rhombohedral Nb4Ca3O12F2 [#166] by HSE -> volume per atom 13.4 Å3/atom [expt.: Nb4Ca3O12F2 (P4332): volume 13.59 Å³/atom (diffraction)]